Computed values

Q: What does DFT (r2SCAN) give for Tl2Hg3Te4 in C2/c?
A: The mean atomic volume is 34.0 Å^3/atom.
Experiment gives Tl2Hg3Te4 (C2/c) a volume of 31.42 Å³/atom (293 K, diffraction).

Q: What does r2SCAN+rVV10 give for SnBrF in P4/nmm?
A: The mean atomic volume is 21.3 Å^3/atom.